Calculated properties

GaAl2P3 [P3m1], -2.4% uniaxial strain along [0001]
functional: DFT-LDA
calculated smallest direct gap: 1.722 eV

MgCdO2 [Pmmn]
functional: B3PW91
calculated smallest direct gap: 3.415 eV

In₆PAs₂Sb₃ [P3m1, #156]
functional: GGA-PBEsol
bulk modulus: 49 GPa

PtSi [C2/m]
functional: GGA-PBEsol
remark: without LO-TO splitting
highest zone-center phonon: 356 cm-1

GaAl₂BSb₄ [Pmm2, #25]
functional: GGA-PBEsol
shear modulus (Hill average): 33.64 GPa
Young's modulus (Hill average): 85.10 GPa
Poisson's ratio (Hill average): 0.265
Vickers hardness (empirical estimate): 5.079 GPa
longitudinal speed of sound in a polycrystal: 4.595 km/s
transverse speed of sound in a polycrystal: 2.598 km/s

B2 CoHf, cell parameters taken from CoIn
functional: DFT-LDA
density of states within about 0.2 eV of the Fermi level: 0.972 states/eV per atom
mean Fermi velocity: 4.490 10⁵ m/s
spin polarisation near the Fermi level: -4.29 %
largest spin moment on one atom: 0.150 μB

calcium scandium antimonide CaScSb [P4/nmm, #129]
functional: PET-OMat-S (machine-learned potential)
elastic constant C44: 28.26 GPa
Poisson's ratio (Hill average): 0.239
longitudinal speed of sound in a polycrystal: 4.464 km/s
transverse speed of sound in a polycrystal: 2.615 km/s
elastic Debye temperature: 285.5 K

magnesium vanadium sulfide MgV₂S₆ [C2/m, #12], under biaxial strain of +3% in the (001) plane
functional: SOGGA11-X
calculated smallest direct gap: 3.228 eV

In2GaSe3 [C2/m]
functional: HSE06+D3(BJ)
hole mass (harmonic mean over directions): 0.385 m_e
energy of mixing from GaSe and InSe in the C2/m structure: 4.541 meV/atom

magnesium gallium lead nitride MgGa₂PbN₄ [I4̄2m, #121]
functional: GGA-PBEsol
bulk modulus: 144 GPa

barium magnesium oxide BaMgO₂ [P4/nmm, #129]
functional: HSE06+BSE
refractive index at 589 nm with excitons: 2.089

Mn3Pb [Pm-3m]
functional: HISS
remark: not the ground state
density of states within about 0.2 eV of the Fermi level: 0.388 states/eV per atom
spin polarisation near the Fermi level: -33.22 %
shear modulus (Hill average): 25.73 GPa
Young's modulus (Hill average): 65.22 GPa
elastic constant C11: 86.48 GPa
elastic constant C12: 26.83 GPa

zinc-blende mercury(II) telluride
functional: HSE06 hybrid DFT
volume: 35.4 Å³/atom
experiment: volume 33.50 Å³/atom (diffraction)

barium manganese tin germanide Ba₄Mn₄Sn₃Ge [I4mm, #107]
functional: HSEsol
remark: not the ground state
calculated band gap: 0.00 eV

K₂PtSeS [C2/c, #15]
functional: DFT-LDA
remark: doubtful
hole mass (harmonic mean over directions): 1.242 m_e

LaGaTeSe [Pmc2₁, #26]
functional: GGA-PBEsol
formation energy: -1.27 eV/atom

Hf-Ni compound HfNi₃ [Pm3̄m, #221]
functional: r2SCAN meta-GGA
density of states within about 0.2 eV of the Fermi level: 0.299 states/eV per atom
mean Fermi velocity: 2.055 10⁵ m/s

SnPbGe₂Si₈ [P1, #1], under biaxial strain of +1.2% in the (010) plane
functional: DFT-LDA
energy relative to the unstrained cell: 3.339 meV/atom
mean in-plane stress, positive in tension: 1.991 GPa

Sc2SeSCl2 [Pmm2]
functional: PET-OMat-S+D3(BJ) (machine-learned potential)
volume: 23.5 Å³/atom

zirconium oxide Zr₂O [P3̄m1, #164]
functional: HSE12s
calculated band gap: 0.00 eV

full-Heusler FeCo₂Ge, +0.8% uniaxial strain parallel to [111]
functional: GGA-PBEsol
density of states within about 0.2 eV of the Fermi level: 1.175 states/eV per atom
mean Fermi velocity: 2.100 10⁵ m/s
spin polarisation near the Fermi level: -67.77 %
largest spin moment on one atom: 2.801 μB
energy relative to the unstrained cell: 0.638 meV/atom
uniaxial stress, positive in tension: 2.386 GPa

Ti₂W₂CN [I4̄m2, #119]
functional: r2SCAN meta-GGA
lattice constant a: 4.227 Å
lattice constant c: 8.343 Å
density: 10.90 g/cm³
mean distance to the nearest neighbour: 2.067 Å

MgCN2 [R-3m], +1% biaxial strain in the (11-20) plane
functional: r2SCAN meta-GGA
energy relative to the unstrained cell: 1.894 meV/atom
mean in-plane stress, positive in tension: 2.991 GPa

Zr-Au-Zn compound Zr₂AuZn [I4/mmm, #139]
functional: HSE12
calculated band gap: 0.00 eV

AlB2N3 [Imm2], at 8 GPa
functional: r2SCAN meta-GGA
longest distance from B to its first shell of neighbours: 1.623 Å
change in volume: -2.454 %

Ba2SrAs2 [P-3m1], +1.5% biaxial strain in the (0001) plane, other dimensions held
functional: PET-OMAD-S (machine-learned potential)
remark: without LO-TO splitting
highest zone-center phonon: 135 cm-1

Hf-Pd compound HfPd₃ [Pm3̄m, #221]
functional: GGA-PBEsol
density of states within about 0.4 eV of the Fermi level: 0.440 states/eV per atom

Ca₂SnGeTe₄ [P2/m, #10]
functional: GLLB-SC
electron effective mass: 0.24 m_e

barium strontium copper germanide BaSrCuGe [R3m, #160]
functional: PET-MAD-S 1.6 (machine-learned potential)
volume: 35.6 Å³/atom

Al₃InAsSb₃ [Cm, #8]
functional: r2SCAN meta-GGA
formation energy: -0.32 eV/atom

alpha-NSe, at p = 1 GPa
functional: r2SCAN+D3(BJ)
lattice constant a: 9.472 Å
lattice constant b: 9.533 Å
lattice constant c: 6.305 Å
density: 4.481 g/cm³
mean distance to the nearest neighbour: 1.786 Å
shortest distance from N to its first shell of neighbours: 1.784 Å
experiment: NSe (monoclinic, C2/c) at ambient pressure: density 4.2 g/cm³; NSe (C2/c): a = 9.65, b = 9.73, c = 6.47 Å (on the paper's own axes)

beta-PbO [Pbcm]
functional: rVV10
volume: 20.0 Å³/atom
experiment: volume 19.22 Å³/atom (diffraction)